Simulation summary

We ran PBEsol on Sn3PbSi2 [Imm2] and found that its volume is 30.3 Å³/atom.
When CdPbSSe [P3m1] is calculated with PET-OMat-S (machine-learned potential), the volume is 32.4 Å³/atom.
We ran PET-OMat-S (machine-learned potential) on α-ZnP2 and found that its volume is 20.2 Å³/atom. As measured, it has a volume of 19.99 Å³/atom (diffraction).
When ordered Hg0.25Cd0.75S [R3m] is calculated with Stillinger-Weber (force field), the volume is 24.9 Å³/atom.